Relaxed structures from a DFT study of interstitial Fe in WO3 (P21/c)

They can include metastable forms and reference structures, such as a clean host or a free molecule. Learned potentials proposed many of the starting structures, and made any amorphous part.

A periodic cell (FeO48W16, charge +2, atomic moments summing to 3.9 μB), relaxed in r2SCAN with forces of up to 0.22 eV/Å left:
65
Lattice="0 -10.3897 0 10.5708 0 0.0118 5.0934 -5.1948 7.7434" pbc="T T T"
O 1.302 -8.468 0.047
O 9.214 -6.929 0.013
O 3.991 -6.826 0.04
Fe 0.673 -6.585 0.126
O 3.949 -1.713 0.066
O 9.239 -1.609 0.06
O 10.419 -5.103 1.497
O 2.454 -10.544 1.617
O 5.035 -10.21 1.624
O 2.455 -5.371 1.638
O 7.782 -5.333 1.641
W 6.548 -3.97 1.633
O 7.736 -10.516 1.723
O 10.362 -10.198 1.665
W 6.49 -9.134 1.657
O 5.077 -4.991 1.655
W 1.253 -3.887 1.669
W 1.275 -9.203 1.754
W 3.969 -11.781 2.213
W 9.145 -11.738 2.212
O 5.469 -7.572 2.166
O 10.741 -7.529 2.182
W 3.906 -6.551 2.223
O 8.039 -2.76 2.24
O 5.477 -2.387 2.213
O 10.706 -2.436 2.168
O 2.799 -7.969 2.264
O 8.033 -7.967 2.299
W 9.142 -6.571 2.267
O 2.783 -2.768 2.265
O 11.793 -9.412 3.797
O 6.551 -4.28 3.815
O 11.732 -4.312 3.818
O 3.906 -11.3 3.913
O 9.211 -11.325 3.909
O 6.411 -9.494 3.851
O 3.924 -6.116 3.921
O 9.136 -6.088 3.943
O 4.981 -13.17 5.489
O 10.249 -13.193 5.539
O 7.665 -12.823 5.528
O 12.89 -12.837 5.517
W 6.391 -9.09 5.546
W 11.741 -8.956 5.531
O 10.229 -7.987 5.533
O 7.615 -7.649 5.527
O 12.916 -7.597 5.52
W 11.632 -3.973 5.534
W 6.481 -3.803 5.494
O 4.934 -8.005 5.591
W 14.237 -11.705 5.99
W 9.177 -11.587 6.083
O 10.688 -10.579 6.069
O 7.982 -10.22 6.059
O 13.274 -10.199 6.071
W 8.997 -6.482 6.112
W 14.443 -6.383 6.103
O 10.593 -5.43 6.069
O 5.364 -5.349 6.115
O 13.239 -5.017 6.055
O 5.43 -10.647 6.23
O 7.923 -5.035 6.177
O 11.704 -13.952 7.696
O 6.487 -8.685 7.718
O 11.716 -8.728 7.677

A periodic cell (FeO48W16, charge +4, atomic moments summing to 2 μB), relaxed in r2SCAN with forces of up to 0.25 eV/Å left:
65
Lattice="0 -10.3897 0 10.5708 0 0.0118 5.0934 -5.1948 7.7434" pbc="T T T"
O 9.428 -6.954 0.045
O 4.095 -6.872 0.018
O 1.275 -8.237 0.135
O 3.956 -1.692 0.098
O 9.283 -1.606 0.056
Fe 0.618 -6.519 0.477
O 2.251 -5.598 1.443
O 10.38 -5.104 1.454
O 2.407 -10.589 1.612
O 10.331 -10.168 1.648
O 7.725 -5.383 1.603
W 6.504 -3.981 1.625
O 7.675 -10.53 1.749
O 4.983 -10.175 1.688
W 6.444 -9.071 1.696
O 4.995 -4.949 1.652
W 1.289 -3.786 1.704
W 1.27 -9.229 1.812
O 10.683 -2.493 2.145
W 3.999 -11.749 2.215
W 9.054 -11.7 2.166
O 5.463 -7.544 2.189
O 10.789 -7.399 2.158
W 3.834 -6.555 2.179
O 8.023 -2.78 2.177
O 5.476 -2.368 2.209
O 2.848 -8.042 2.256
O 8.047 -7.991 2.318
W 9.059 -6.529 2.298
O 2.831 -2.821 2.261
O 11.758 -9.357 3.766
O 6.566 -4.284 3.773
O 11.831 -4.345 3.809
O 9.223 -11.363 3.867
O 3.918 -11.319 3.945
O 6.412 -9.549 3.927
O 3.86 -6.125 3.876
O 9.071 -6.062 3.965
O 4.998 -13.16 5.437
W 6.478 -3.784 5.445
O 10.337 -13.22 5.53
O 7.709 -12.854 5.511
W 11.709 -8.932 5.549
O 10.212 -7.975 5.55
O 7.613 -7.668 5.547
O 12.917 -7.61 5.54
W 6.561 -9.228 5.633
W 11.758 -4.12 5.552
O 12.933 -12.833 5.676
O 4.971 -8.068 5.667
W 9.314 -11.743 6.047
W 14.264 -11.687 5.96
O 10.722 -10.59 6.018
O 8.042 -10.269 6.024
O 10.569 -5.449 6.037
O 13.245 -5.071 6.041
O 13.314 -10.189 6.067
W 4.002 -6.536 6.066
W 8.948 -6.464 6.144
O 5.365 -5.35 6.067
O 7.88 -5.028 6.235
O 5.526 -10.771 6.467
O 11.672 -13.989 7.732
O 11.678 -8.756 7.663
O 6.541 -8.66 7.744

A periodic cell (FeO48W16, charge +4, atomic moments summing to 3.9 μB), relaxed in r2SCAN with forces of up to 0.22 eV/Å left:
65
Lattice="0 -10.3897 0 10.5708 0 0.0118 5.0934 -5.1948 7.7434" pbc="T T T"
O 4.087 -6.877 0.022
O 9.219 -6.947 0.041
O 1.471 -3.473 0.008
O 1.311 -8.245 0.122
O 3.942 -1.688 0.081
O 9.265 -1.612 0.062
Fe 0.758 -6.501 0.479
O 10.412 -5.117 1.44
O 2.31 -5.562 1.487
O 2.418 -10.588 1.617
O 10.34 -10.178 1.633
O 7.726 -5.342 1.639
W 6.481 -3.947 1.635
O 7.687 -10.526 1.745
O 4.997 -10.16 1.664
W 6.473 -9.077 1.676
O 5 -4.947 1.651
W 1.321 -3.766 1.72
W 1.269 -9.239 1.836
O 10.776 -7.421 2.102
O 10.686 -2.49 2.145
W 4.004 -11.713 2.227
W 9.064 -11.71 2.172
O 5.489 -7.541 2.183
W 3.872 -6.569 2.201
O 8.022 -2.773 2.203
O 5.486 -2.349 2.197
O 2.85 -8.032 2.265
O 8.05 -7.985 2.329
W 9.047 -6.51 2.268
O 2.836 -2.807 2.276
O 11.745 -9.352 3.755
O 11.802 -4.379 3.79
O 6.527 -4.265 3.784
O 9.237 -11.355 3.868
O 3.932 -11.307 3.933
O 6.407 -9.555 3.927
O 3.9 -6.141 3.898
O 9.102 -6.067 3.944
O 4.967 -13.161 5.478
O 10.305 -13.242 5.533
O 7.686 -12.839 5.503
O 7.609 -7.674 5.536
O 12.918 -7.616 5.536
W 11.762 -4.131 5.531
W 6.462 -3.773 5.459
O 12.883 -12.848 5.56
W 6.561 -9.24 5.631
W 11.718 -8.938 5.57
O 10.219 -7.982 5.559
O 4.969 -8.078 5.687
W 9.318 -11.762 6.048
W 14.207 -11.733 6.035
O 10.712 -10.596 6.022
O 8.029 -10.279 6.027
O 13.29 -10.197 6.043
O 10.568 -5.449 6.045
O 13.245 -5.078 6.02
W 4.009 -6.542 6.073
W 8.943 -6.465 6.129
O 5.366 -5.352 6.095
O 7.878 -5.021 6.205
O 5.513 -10.791 6.486
O 11.704 -13.979 7.717
O 11.683 -8.749 7.664

A periodic cell (FeO48W16, charge +1, atomic moments summing to 2.9 μB), relaxed in r2SCAN with forces of up to 0.22 eV/Å left:
65
Lattice="0 -10.3897 0 10.5708 0 0.0118 5.0934 -5.1948 7.7434" pbc="T T T"
O 1.291 -8.47 0.034
O 4.01 -6.85 0.024
O 9.243 -6.921 0.011
O 9.26 -1.619 0.047
O 3.96 -1.698 0.055
Fe 0.743 -6.521 0.218
O 10.406 -5.114 1.534
O 2.444 -10.567 1.617
O 2.397 -5.438 1.557
O 7.749 -5.355 1.639
W 6.571 -3.913 1.643
O 7.735 -10.518 1.704
O 5.059 -10.231 1.657
O 10.384 -10.221 1.694
W 6.526 -9.085 1.658
O 5.066 -5.011 1.692
W 1.286 -3.831 1.677
W 1.312 -9.152 1.754
W 3.968 -11.711 2.208
W 9.164 -11.679 2.2
O 2.774 -7.974 2.242
O 5.407 -7.615 2.181
O 10.691 -7.58 2.199
W 3.914 -6.488 2.207
O 2.766 -2.779 2.235
O 8.013 -2.748 2.192
O 10.664 -2.472 2.172
O 5.417 -2.434 2.208
O 8.009 -7.945 2.279
W 9.142 -6.515 2.266
O 11.805 -9.421 3.82
O 6.557 -4.272 3.829
O 11.781 -4.317 3.819
O 3.895 -11.298 3.925
O 9.191 -11.331 3.915
O 6.449 -9.5 3.853
O 3.891 -6.106 3.919
O 9.124 -6.062 3.953
O 4.966 -13.17 5.494
O 10.264 -13.199 5.539
O 7.651 -12.814 5.541
O 12.889 -12.827 5.532
W 11.728 -8.961 5.538
O 10.215 -7.983 5.526
O 7.611 -7.639 5.528
O 12.91 -7.597 5.536
W 11.711 -4.004 5.541
W 6.465 -3.803 5.506
W 6.464 -9.136 5.556
O 4.951 -8.01 5.586
W 14.247 -11.69 6.006
O 7.979 -10.238 6.047
O 13.237 -5.035 6.043
W 9.218 -11.661 6.061
O 10.677 -10.579 6.061
O 13.26 -10.193 6.084
W 9 -6.467 6.103
W 14.485 -6.46 6.082
O 5.356 -5.353 6.1
O 10.59 -5.421 6.059
O 5.411 -10.643 6.219
O 7.913 -5.023 6.182
O 11.697 -13.943 7.688
O 6.465 -8.685 7.706
O 11.684 -8.728 7.672

A periodic cell (FeO48W16, charge +3, atomic moments summing to 4.8 μB), relaxed in r2SCAN with forces of up to 0.22 eV/Å left:
65
Lattice="0 -10.3897 0 10.5708 0 0.0118 5.0934 -5.1948 7.7434" pbc="T T T"
O 4.063 -6.856 0.018
O 9.381 -6.876 0.015
O 1.323 -8.407 0.08
O 3.973 -1.699 0.074
O 9.264 -1.6 0.057
Fe 0.897 -6.468 0.328
O 2.298 -5.549 1.446
O 2.423 -10.605 1.625
O 7.742 -5.375 1.62
O 10.376 -5.031 1.574
W 6.537 -3.998 1.623
O 7.671 -10.521 1.706
O 4.996 -10.181 1.68
O 10.327 -10.171 1.659
W 6.433 -9.069 1.669
O 5.014 -4.958 1.656
W 1.198 -3.763 1.712
W 1.28 -9.239 1.765
O 10.785 -7.466 2.146
W 3.992 -11.793 2.216
W 9.044 -11.673 2.183
O 2.836 -8.016 2.249
O 8.054 -7.984 2.236
O 5.461 -7.537 2.194
W 3.851 -6.539 2.189
O 2.83 -2.834 2.237
O 8.048 -2.775 2.191
O 5.499 -2.375 2.197
O 10.708 -2.382 2.189
W 9.143 -6.565 2.259
O 11.787 -9.378 3.776
O 6.561 -4.266 3.797
O 11.813 -4.314 3.807
O 3.917 -11.347 3.93
O 9.152 -11.309 3.886
O 6.43 -9.505 3.877
O 3.849 -6.091 3.882
O 9.1 -6.125 3.943
O 4.991 -13.167 5.489
O 10.275 -13.203 5.477
O 7.683 -12.829 5.536
W 11.739 -8.955 5.53
O 10.227 -7.997 5.546
O 12.914 -7.595 5.532
W 11.621 -4.013 5.531
W 6.484 -3.797 5.478
O 12.89 -12.832 5.622
W 6.383 -9.12 5.579
O 4.931 -8.032 5.588
O 7.604 -7.672 5.558
W 14.234 -11.717 5.995
O 10.723 -10.601 6.011
O 13.311 -10.185 6.048
O 10.591 -5.455 6.022
W 9.199 -11.596 6.063
O 8.017 -10.224 6.097
W 8.966 -6.504 6.113
W 14.443 -6.386 6.097
O 5.368 -5.359 6.071
O 13.243 -5.016 6.081
O 7.917 -5.042 6.177
O 5.519 -10.71 6.332
O 11.628 -13.961 7.702
O 11.699 -8.761 7.665
O 6.451 -8.654 7.741

A periodic cell (FeO48W16, charge +6), relaxed in r2SCAN with forces of up to 0.24 eV/Å left:
65
Lattice="0 -10.3897 0 10.5708 0 0.0118 5.0934 -5.1948 7.7434" pbc="T T T"
O 4.063 -1.709 0.028
O 1.521 -8.745 0.075
O 9.282 -6.781 0.085
O 9.238 -1.676 0.08
Fe 3.207 -9.123 0.354
O 4.86 -10.016 1.409
O 2.479 -10.437 1.513
O 10.279 -10.146 1.629
W 6.591 -9.14 1.607
O 2.494 -5.443 1.589
W 1.306 -4.043 1.64
O 7.636 -10.579 1.678
O 7.64 -5.301 1.706
O 4.962 -4.952 1.739
O 10.343 -5.01 1.738
W 6.389 -3.865 1.75
W 9.218 -1.505 1.951
W 11.572 -9.063 2.141
O 2.858 -8.076 2.088
O 5.456 -7.481 2.122
W 3.875 -11.697 2.19
O 8.042 -7.931 2.182
W 9.017 -6.392 2.236
O 2.748 -2.701 2.164
O 10.724 -2.409 2.178
O 5.49 -2.284 2.2
O 10.705 -7.527 2.276
W 3.944 -6.552 2.303
O 8.049 -2.797 2.251
O 9.202 -11.181 3.793
O 6.433 -9.343 3.79
O 11.876 -4.246 3.805
O 3.876 -11.301 3.882
O 11.769 -9.489 3.898
O 6.535 -4.259 3.872
O 3.825 -6.195 3.996
O 9.035 -6.066 3.958
O 10.231 -13.177 5.449
O 7.643 -12.809 5.537
O 12.959 -12.828 5.532
W 9.143 -11.492 5.537
W 6.434 -8.963 5.502
O 10.212 -8.077 5.549
W 11.762 -3.8 5.494
O 4.881 -8.001 5.591
O 12.864 -7.625 5.624
O 7.575 -7.538 5.58
W 6.513 -3.842 5.578
O 4.999 -13.243 5.657
W 11.874 -9.065 5.798
O 5.328 -10.581 6.031
O 7.927 -10.24 6.001
O 10.656 -5.412 6.021
W 14.494 -11.693 6.118
O 13.216 -10.249 6.084
W 9.277 -6.595 6.059
W 14.476 -6.371 6.07
O 5.437 -5.432 6.121
O 13.29 -5.036 6.081
O 10.579 -10.64 6.172
O 8.106 -4.819 6.502
O 9.087 -12.983 7.642
O 11.76 -13.923 7.661
O 6.401 -8.804 7.699
O 11.631 -8.741 7.739

A periodic cell (FeO48W16, charge +6, atomic moments summing to 3.7 μB), relaxed in r2SCAN with forces of up to 0.20 eV/Å left:
65
Lattice="0 -10.3897 0 10.5708 0 0.0118 5.0934 -5.1948 7.7434" pbc="T T T"
O 4.123 -6.905 0.021
O 9.3 -1.628 0.04
O 9.43 -6.923 0.053
O 3.969 -1.666 0.092
O 1.29 -8.15 0.165
Fe 0.665 -6.465 0.544
O 2.145 -5.65 1.308
O 10.355 -5.065 1.474
O 2.393 -10.573 1.615
O 10.314 -10.146 1.629
O 7.672 -5.35 1.581
O 4.931 -4.924 1.599
W 6.432 -3.941 1.593
O 7.671 -10.533 1.683
O 4.975 -10.143 1.685
W 6.502 -9.108 1.66
W 1.304 -3.734 1.7
W 1.25 -9.223 1.829
O 10.767 -7.357 2.139
W 3.996 -11.688 2.231
W 9.061 -11.727 2.166
O 5.488 -7.54 2.237
W 3.925 -6.613 2.186
O 7.995 -2.765 2.163
O 10.677 -2.472 2.157
O 5.458 -2.343 2.212
O 2.833 -8.02 2.258
O 8.041 -7.973 2.297
W 8.992 -6.466 2.281
O 2.829 -2.797 2.26
O 6.522 -4.303 3.734
O 11.728 -9.347 3.757
O 11.865 -4.369 3.783
O 9.188 -11.348 3.854
O 6.428 -9.565 3.917
O 3.866 -6.117 3.864
O 3.921 -11.28 3.961
O 9.021 -6.024 3.951
O 5.072 -13.087 5.435
W 6.464 -3.828 5.402
O 10.406 -13.14 5.474
O 7.785 -12.945 5.503
W 11.705 -8.913 5.542
O 10.253 -7.886 5.524
O 7.675 -7.73 5.526
O 12.961 -7.646 5.512
W 11.788 -4.095 5.515
O 13 -12.891 5.647
W 6.541 -9.182 5.604
O 4.994 -8.057 5.64
W 14.277 -11.674 5.982
O 10.652 -10.527 6.018
O 10.5 -5.339 6.027
W 9.281 -11.735 6.06
O 7.976 -10.351 6.055
O 13.242 -10.236 6.079
W 14.552 -6.533 6.072
W 8.971 -6.443 6.146
O 5.316 -5.3 6.056
O 13.195 -5.127 6.054
O 7.802 -5.073 6.229
O 5.508 -10.748 6.509
O 11.645 -8.714 7.637
O 11.675 -13.96 7.711
O 6.55 -8.618 7.742

A periodic cell (FeO48W16, charge +5, atomic moments summing to 2.9 μB), relaxed in r2SCAN with forces of up to 0.25 eV/Å left:
65
Lattice="0 -10.3897 0 10.5708 0 0.0118 5.0934 -5.1948 7.7434" pbc="T T T"
O 4.123 -6.891 0.011
O 1.468 -3.449 0.007
O 9.291 -1.608 0.048
O 9.431 -6.94 0.079
O 3.957 -1.667 0.101
O 1.287 -8.18 0.159
Fe 0.666 -6.483 0.515
O 2.155 -5.67 1.319
O 10.356 -5.067 1.485
O 2.388 -10.596 1.633
O 10.31 -10.149 1.635
O 7.68 -5.377 1.608
O 4.94 -4.931 1.625
W 6.455 -3.967 1.625
O 7.66 -10.548 1.719
O 4.969 -10.156 1.712
W 6.475 -9.115 1.687
W 1.284 -3.762 1.71
W 1.253 -9.237 1.852
O 10.781 -7.374 2.145
O 10.692 -2.469 2.146
W 3.987 -11.732 2.231
W 9.057 -11.723 2.155
O 2.85 -8.044 2.239
O 5.488 -7.538 2.221
W 3.908 -6.612 2.17
O 8.019 -2.785 2.164
O 5.471 -2.351 2.205
O 8.046 -7.993 2.309
W 9.02 -6.503 2.289
O 2.837 -2.829 2.263
O 11.743 -9.348 3.764
O 11.857 -4.357 3.788
O 6.539 -4.276 3.752
O 9.216 -11.366 3.85
O 6.437 -9.553 3.936
O 3.861 -6.146 3.858
O 3.916 -11.328 3.964
O 9.056 -6.052 3.959
W 6.475 -3.785 5.428
O 4.999 -13.155 5.457
O 10.347 -13.228 5.505
O 7.715 -12.868 5.5
O 7.626 -7.661 5.526
O 12.918 -7.619 5.541
W 11.781 -4.121 5.533
W 6.611 -9.195 5.631
W 11.703 -8.926 5.576
O 10.211 -7.972 5.559
O 12.934 -12.838 5.699
O 4.977 -8.094 5.682
W 9.327 -11.761 6.038
W 14.265 -11.696 5.988
O 10.725 -10.598 6.006
O 8.046 -10.285 6.03
O 10.575 -5.442 6.029
O 13.245 -5.083 6.025
O 13.324 -10.195 6.081
W 4.017 -6.553 6.057
O 5.367 -5.356 6.051
W 8.969 -6.432 6.151
O 7.871 -5.023 6.236
O 5.561 -10.817 6.556
O 11.666 -13.998 7.731
O 11.661 -8.753 7.659

A periodic cell (FeO48W16, charge +4, atomic moments summing to 3.8 μB), relaxed in r2SCAN with forces of up to 0.24 eV/Å left:
65
Lattice="0 -10.3897 0 10.5708 0 0.0118 5.0934 -5.1948 7.7434" pbc="T T T"
O 9.228 -6.73 0.032
O 3.902 -1.588 0.026
O 1.474 -3.787 0.052
O 9.254 -1.671 0.076
O 7.592 -10.568 1.608
O 10.251 -10.166 1.645
O 4.975 -10.127 1.62
W 1.22 -9.205 1.641
W 6.396 -9.05 1.596
O 4.913 -4.988 1.634
W 6.474 -4.033 1.641
O 2.391 -10.583 1.734
O 2.29 -5.479 1.671
O 7.648 -5.4 1.738
O 10.238 -4.898 1.798
W 11.62 -3.784 1.966
W 8.969 -11.645 2.07
O 8.044 -8.037 2.134
O 5.453 -7.491 2.097
O 10.748 -7.545 2.102
O 5.463 -2.363 2.076
O 10.73 -2.273 2.145
W 3.918 -11.799 2.188
O 2.806 -7.989 2.19
W 9.177 -6.634 2.201
O 2.776 -2.827 2.237
O 8.044 -2.773 2.176
W 3.869 -6.557 2.275
O 6.434 -9.411 3.705
O 11.725 -9.348 3.818
O 11.815 -4.261 3.85
O 6.389 -4.213 3.796
O 3.97 -11.378 3.897
O 9.096 -11.304 3.857
O 9.163 -6.249 3.91
O 3.865 -6.155 3.963
O 7.548 -12.764 5.436
W 6.43 -8.992 5.388
O 12.865 -12.799 5.534
W 11.719 -8.944 5.526
O 7.507 -7.589 5.503
W 6.423 -3.792 5.501
O 10.171 -13.292 5.555
O 4.867 -13.235 5.615
O 4.832 -8.104 5.564
O 10.148 -8.036 5.611
O 12.841 -7.538 5.567
W 11.924 -3.924 5.625
W 9.282 -11.773 5.723
O 10.657 -10.68 5.954
O 13.285 -10.184 5.961
O 7.976 -10.134 5.973
O 7.937 -5.005 5.972
W 14.431 -11.567 6.067
O 5.489 -10.639 6.131
W 14.488 -6.518 6.099
W 9.119 -6.378 6.064
O 5.355 -5.47 6.062
O 10.65 -5.41 6.06
O 13.305 -5.006 6.094
O 11.64 -13.903 7.618
O 8.723 -11.832 7.608
Fe 7.417 -10.581 7.62
O 6.43 -13.984 7.676
O 11.688 -8.866 7.669

A periodic cell (FeO48W16, charge +4, atomic moments summing to 1.9 μB), relaxed in r2SCAN with forces of up to 0.25 eV/Å left:
65
Lattice="0 -10.3897 0 10.5708 0 0.0118 5.0934 -5.1948 7.7434" pbc="T T T"
O 9.23 -6.757 0.036
O 1.403 -3.776 0.023
O 3.918 -1.58 0.036
O 9.232 -1.628 0.071
O 4.984 -10.128 1.629
W 1.223 -9.204 1.638
W 6.399 -9.033 1.606
O 2.278 -5.453 1.577
O 4.923 -4.982 1.603
W 6.482 -4.031 1.636
O 2.402 -10.578 1.748
O 7.597 -10.559 1.663
O 10.253 -10.159 1.661
O 7.66 -5.399 1.731
O 10.242 -4.898 1.812
W 11.631 -3.768 1.899
O 5.418 -7.483 2.038
W 8.973 -11.636 2.101
O 10.744 -7.542 2.106
O 5.47 -2.364 2.078
O 10.736 -2.26 2.115
W 3.934 -11.791 2.202
O 2.777 -7.971 2.174
O 8.034 -8.014 2.164
W 9.182 -6.618 2.224
W 3.837 -6.529 2.223
O 2.78 -2.811 2.237
O 8.055 -2.771 2.186
O 6.418 -9.389 3.732
O 11.729 -9.36 3.83
O 6.392 -4.237 3.778
O 11.819 -4.231 3.841
O 4.011 -11.377 3.92
O 9.11 -11.299 3.885
O 3.861 -6.157 3.919
O 9.172 -6.235 3.932
O 7.553 -12.785 5.393
W 6.449 -8.976 5.418
W 11.726 -8.946 5.535
O 7.523 -7.578 5.506
W 6.44 -3.805 5.482
O 10.185 -13.277 5.606
O 4.878 -13.248 5.611
O 12.877 -12.781 5.551
O 4.829 -8.126 5.606
O 10.158 -8.033 5.615
O 12.849 -7.542 5.554
W 11.918 -3.93 5.602
W 9.284 -11.755 5.769
O 10.668 -10.672 6.005
O 13.335 -10.183 5.966
O 7.968 -10.134 6.007
O 5.365 -5.485 6.042
O 7.952 -5.004 5.981
O 13.313 -4.999 6.047
W 14.408 -11.619 6.071
W 14.489 -6.517 6.094
W 9.134 -6.375 6.076
O 10.67 -5.405 6.059
O 5.598 -10.706 6.233
Fe 7.138 -10.732 7.513
O 11.683 -13.931 7.631
O 8.617 -11.86 7.572
O 6.429 -13.986 7.671
O 11.72 -8.848 7.668

A periodic cell (FeO48W16, charge +3, atomic moments summing to 4.8 μB), relaxed in r2SCAN with forces of up to 0.19 eV/Å left:
65
Lattice="0 -10.3897 0 10.5708 0 0.0118 5.0934 -5.1948 7.7434" pbc="T T T"
O 4.038 -6.786 0.099
O 3.997 -1.709 0.066
O 9.275 -1.667 0.077
O 2.388 -10.6 1.639
O 2.401 -5.413 1.603
W 6.583 -3.871 1.618
O 7.769 -10.575 1.665
O 5.091 -10.217 1.714
O 10.315 -10.172 1.694
W 1.15 -9.058 1.668
W 6.707 -9.141 1.69
O 7.707 -5.355 1.662
O 5.03 -4.917 1.698
O 10.327 -4.949 1.701
W 1.343 -3.976 1.669
W 3.881 -11.527 2.146
W 3.972 -6.64 2.103
O 2.807 -8.004 2.213
O 8.11 -7.949 2.164
O 5.479 -7.588 2.249
O 10.763 -7.55 2.18
W 9.203 -6.429 2.192
O 8.09 -2.796 2.219
O 10.818 -2.35 2.246
W 9.286 -11.799 2.252
O 5.411 -2.471 2.322
O 2.937 -2.94 2.395
Fe 4.334 -3.848 3.533
O 11.832 -9.469 3.793
O 6.551 -9.417 3.83
O 3.896 -5.795 3.775
O 9.163 -11.362 3.948
O 3.832 -11.257 3.874
O 9.185 -6.151 3.907
O 6.42 -4.283 3.867
O 11.766 -4.264 3.858
O 4.781 -13.306 5.277
O 12.856 -12.815 5.546
W 11.904 -9.094 5.5
W 6.437 -8.982 5.527
O 4.928 -7.966 5.506
O 12.953 -7.634 5.461
O 10.151 -13.215 5.588
O 7.58 -12.794 5.591
O 10.269 -8.058 5.558
O 7.627 -7.609 5.555
W 6.642 -3.929 5.63
W 11.686 -3.803 5.554
W 14.493 -11.708 6.043
O 5.369 -10.62 6.02
O 7.98 -5.051 6.009
W 9.145 -11.561 6.09
O 10.652 -10.588 6.051
O 13.262 -10.274 6.052
O 7.956 -10.214 6.09
W 9.258 -6.61 6.085
W 14.406 -6.398 6.139
O 5.323 -5.374 6.114
O 10.605 -5.419 6.11
O 13.192 -5.054 6.09
O 6.357 -13.926 7.677
O 11.688 -13.941 7.735
O 6.432 -8.707 7.72
O 11.744 -8.69 7.668
O 14.44 -12.068 7.753

A periodic cell (FeO48W16, charge +2, atomic moments summing to 3.9 μB), relaxed in r2SCAN with forces of up to 0.27 eV/Å left:
65
Lattice="0 -10.3897 0 10.5708 0 0.0118 5.0934 -5.1948 7.7434" pbc="T T T"
O 3.945 -6.833 0.045
O 6.508 -3.484 0.02
O 9.286 -6.817 0.08
O 4.059 -1.659 0.082
O 9.24 -1.636 0.064
O 2.389 -10.554 1.703
O 7.74 -10.57 1.71
O 5.041 -10.213 1.684
O 10.326 -10.16 1.681
W 6.553 -9.206 1.661
W 1.133 -9.003 1.679
O 2.41 -5.41 1.705
O 7.683 -5.327 1.685
O 5.001 -4.962 1.73
O 10.29 -4.981 1.75
W 1.255 -4.028 1.654
W 6.462 -3.905 1.713
W 3.742 -11.666 2.137
O 2.809 -2.814 2.127
W 9.262 -11.804 2.218
O 2.784 -8.011 2.2
O 8.048 -7.962 2.212
O 5.477 -7.588 2.183
O 10.713 -7.528 2.229
W 3.945 -6.614 2.225
W 9.088 -6.493 2.248
O 10.808 -2.365 2.154
O 8.096 -2.797 2.253
O 5.563 -2.322 2.479
O 6.519 -9.505 3.847
O 11.802 -4.19 3.832
O 9.222 -11.357 3.921
O 3.837 -11.336 3.885
O 11.782 -9.431 3.861
O 3.883 -6.21 3.934
O 6.555 -4.4 3.887
O 9.081 -6.131 3.96
Fe 6.036 -11.991 4.276
O 7.54 -12.726 5.423
O 4.921 -13.211 5.48
W 11.697 -3.835 5.544
O 10.176 -13.232 5.574
O 12.863 -12.78 5.608
W 6.434 -8.993 5.563
W 11.715 -9.041 5.56
O 4.896 -8.041 5.568
O 10.163 -8.026 5.553
O 7.562 -7.572 5.597
O 12.853 -7.616 5.594
W 6.479 -3.976 5.581
O 5.4 -10.727 5.875
O 10.645 -5.43 6.033
W 14.319 -11.654 6.12
W 9.114 -11.606 6.087
O 10.654 -10.613 6.094
O 7.98 -10.194 6.05
O 13.25 -10.192 6.141
W 9.156 -6.47 6.103
W 14.351 -6.44 6.098
O 5.334 -5.417 6.085
O 13.233 -5.022 6.058
O 7.988 -4.996 6.154
O 11.692 -13.996 7.696
O 6.372 -13.886 7.704
O 6.357 -8.88 7.66

A periodic cell (FeO48W16, charge +2, atomic moments summing to 3.9 μB), relaxed in r2SCAN with forces of up to 0.23 eV/Å left:
65
Lattice="0 -10.3897 0 10.5708 0 0.0118 5.0934 -5.1948 7.7434" pbc="T T T"
O 1.284 -3.585 0.002
O 3.993 -6.895 0.098
O 9.228 -6.882 0.129
O 4.029 -1.653 0.116
O 9.263 -1.646 0.101
O 5.006 -10.166 1.746
O 10.327 -10.192 1.699
W 6.509 -9.155 1.677
W 1.211 -9.079 1.714
O 2.426 -5.429 1.692
O 7.691 -5.371 1.746
O 4.999 -4.977 1.746
W 1.273 -4.051 1.718
W 6.496 -3.958 1.711
O 2.409 -10.59 1.772
O 7.659 -10.593 1.758
O 10.313 -5.005 1.754
W 9.315 -11.806 2.157
W 3.812 -11.719 2.239
O 2.8 -8.012 2.246
O 10.731 -7.583 2.219
O 2.842 -2.846 2.208
O 8.111 -2.822 2.224
O 8.04 -8.009 2.275
O 5.492 -7.581 2.295
W 3.946 -6.603 2.268
W 9.132 -6.565 2.261
O 10.82 -2.377 2.274
O 5.617 -2.281 2.385
Fe 6.926 -11.642 3.574
O 9.039 -11.347 3.892
O 11.789 -9.445 3.872
O 6.501 -4.301 3.879
O 11.801 -4.253 3.853
O 3.871 -11.39 3.963
O 6.512 -9.671 3.988
O 3.851 -6.169 3.967
O 9.151 -6.192 3.971
O 7.493 -12.727 5.423
O 10.128 -13.235 5.539
O 4.916 -13.247 5.639
O 12.842 -12.813 5.597
W 11.859 -9.134 5.593
O 10.206 -8.053 5.645
O 4.901 -8.019 5.575
O 7.581 -7.617 5.608
O 12.878 -7.628 5.605
W 6.56 -3.967 5.599
W 11.68 -3.792 5.551
W 6.416 -8.985 5.678
O 10.598 -10.633 6.08
O 13.213 -10.277 6.084
W 9.246 -6.565 6.126
W 14.351 -6.397 6.12
O 5.318 -5.414 6.098
O 10.63 -5.413 6.103
O 7.966 -5.03 6.081
O 13.199 -5.027 6.126
W 14.492 -11.766 6.154
W 9.098 -11.621 6.15
O 5.305 -10.615 6.177
O 7.927 -10.245 6.189
O 6.445 -13.951 7.742
O 11.652 -13.947 7.725
O 11.653 -8.779 7.749
